Computed values

At the HSE06 level, Zr3AlO in Cmcm (+1% biaxial strain in the (001) plane) shows a calculated E<sub>g</sub> of 0.0 eV.

At the HSEsol level, a 2D sheet of GaB<sub>3</sub>N<sub>2</sub>P<sub>2</sub> (in-plane uniaxial ε = -2%, ⊥ shortest lattice translation) (remark: doubtful: the cell may not be fully relaxed) shows a calculated E<sub>g</sub> of 2.5 eV.

According to HSE06, Cs<sub>2</sub>UO<sub>2</sub>Cl<sub>4</sub> (dicesium uranyl tetrachloride) in C2/m, No. 12 ((010) in-plane biaxial strain of +4.5%) has a calculated E<sub>g</sub> of 4.3 eV.

At the HSE06 level, NaTaF<sub>6</sub> (sodium hexafluorotantalate) in Fm-3m, No. 225 ((111) in-plane biaxial strain of +1%) shows a calculated E<sub>g</sub> of 8.6 eV.

At the rVV10 level, C8H32B6CrO2 in P21/c (at 4.5 GPa) (remark: not the ground state; doubtful: the run may have ended in a false, metastable or unconverged electronic or spin state) shows a calculated E<sub>g</sub> of 1.1 eV.

According to HISS, lead zinc sulfide (Pb<sub>2</sub>Zn<sub>5</sub>S<sub>7</sub>) in R3m, No. 160 has a calculated E<sub>g</sub> of 0.8 eV.

According to SOGGA11, Cd4HgSTe4 in Cm has a calculated E<sub>g</sub> of 1.4 eV.

According to HSE12s, Au<sub>2</sub>SbSe in R-3m, No. 166 has a calculated E<sub>g</sub> of 0.0 eV.

According to revTPSS, intermetallic ZrIr<sub>2</sub>Au in P4/mmm, No. 123 has a calculated E<sub>g</sub> of 0.0 eV.

At the r²SCAN level, WSe<sub>2</sub> (tungsten diselenide) in P-6m2, No. 187 (under an applied pressure of 8 GPa) shows a calculated E<sub>g</sub> of 1.1 eV. When WSe2 (P-6m2) is measured, the optical gap is 1.74 eV (film, 1 layer, 0 K, photoluminescence of the neutral exciton).

According to vdW-DF-cx, BaCaZn2 in R3m has a calculated E<sub>g</sub> of 0.0 eV.

At the r²SCAN level, ScSF in P6<sub>3</sub>/mmc, No. 194 shows a calculated E<sub>g</sub> of 1.9 eV.

At the rev-vdW-DF2 level, intermetallic Pd<sub>3</sub>Cu<sub>3</sub>Sn<sub>2</sub> in Pmmm, No. 47 shows a calculated E<sub>g</sub> of 0.0 eV.

According to r²SCAN, vanadium tungsten silicide (V<sub>2</sub>WSi<sub>6</sub>) in C222, No. 21 (under uniaxial strain of +2% in the [001] direction, other dimensions fixed) has a calculated E<sub>g</sub> of 0.0 eV.

According to LDA (VWN), strontium zirconium gold antimonide (Sr<sub>2</sub>ZrAu<sub>3</sub>Sb<sub>4</sub>) in P-4m2, No. 115 has a calculated E<sub>g</sub> of 0.0 eV.

At the HISS+SOC level, C<sub>4</sub>H<sub>4</sub>N<sub>6</sub>S<sub>5</sub> in P2<sub>1</sub>/c, No. 14 shows a calculated E<sub>g</sub> of 2.2 eV.